Computed values

We ran SevenNet-l3i5 (machine-learned potential) on an OScTi(110) slab [P4/nmm] (6.6 Å film) and found that its surface energy σ is 0.8 J m-2. When a neutral Au monovacancy (VAu) (next to 1 Ag, 8 Au and 3 Zr) in AgAu6Zr [C2/m] (32-atom cell) is calculated with r2SCAN, the average outward displacement of the defect's nearest neighbors is -0.057 angstrom and the greatest distance moved by any host atom is 0.129 angstrom. When Ir2Rh7 [P-31m] is calculated with PBEsol, the elastic stiffness c33 is 624.9 GPa, the elastic stiffness c44 is 170.5 GPa, the Poisson's ratio (Voigt–Reuss–Hill average) is 0.250, the longitudinal acoustic velocity (polycrystalline average) is 6.172 km/s, the polycrystalline transverse sound velocity is 3.564 km/s and the Debye temperature from elastic constants is 493.2 K. We ran r2SCAN on an Al2MoTi3(10-10) slab [P-3m1] (11.6 Å film) and found that its computed band gap is 0.0 eV. We ran r2SCAN on a freestanding sheet of SSe3SnV [Pm] (2 layers) (remark: doubtful: the cells may differ in a second way, such as a distortion that only some of them made, so their differences needn't come from the stated change) and found that its largest local magnetic moment (spin contribution) is 1.382 μB. When Pb substituting for Ge (site 4 of 12) in Ge3Si [R3m] (1 in 36) is calculated with r2SCAN, the computed largest eigenvalue gap in the neighborhood of the Fermi level is 0.613 eV and the computed energy gap between occupied and unoccupied states is 0.613 eV. When a Ge2NSc2Ti2(100) slab [I4/mmm] (10.0 Å film) is calculated with LDA (remark: doubtful: it includes the strain energy of another functional's geometry), the surface energy σ is 1.9 J m-2. We ran optB88-vdW on a substitutional I impurity at the Cl site (ICl) in Cl2FHSr2 [P-4m2] (1 in 16) and found that its ΔE_sub is 1.5 eV. When InPb3Ru2 [Fmmm] is calculated with HSE06 (remark: doubtful: the cell and its end members may not have kept one structure), the energy of mixing ΔE_mix (reference states: RuIn2 and RuPb2, both in space group P4/mmm) is 15.23 meV per atom. We ran PBEsol on Ag4PdSn [C2] and found that its incompressibility is 121 GPa. We ran PET-MAD-S 1.6 (machine-learned potential) on Ca3Sn [P63/mmc] and found that its average volume per atom is 31 Å3/atom. We ran HSE06 on a D019 InNi3(10-10) slab (4.6 Å film) (remark: doubtful: it includes the strain energy of another functional's geometry) and found that its surface energy σ is 1.1 J m-2. When cubic spinel MgO4V2 is calculated with HISS (remark: not the ground state), the largest local magnetic moment (spin contribution) is 1.679 μB. Experimentally, it has an ordered moment of 0.47 μB (for V, the component along c, at a low temperature, by neutron diffraction, on a single crystal). We ran r2SCAN on a neutral Ti antisite on the Sb site (TiSb) in Cu2SbTi [P4/mmm] (32-atom cell, from the pure elements) and found that its energy of formation is 1.2 eV. When a slab model of the (111) surface of IrRh3 (about 11 Å thick) is calculated with vdW-DF3-opt2, the density of states within about 0.2 eV of the Fermi energy is 1.458 states/eV per atom. When NbNi4Ti3 [I4mm] is calculated with PBEsol, the average volume per atom is 13 Å3/atom.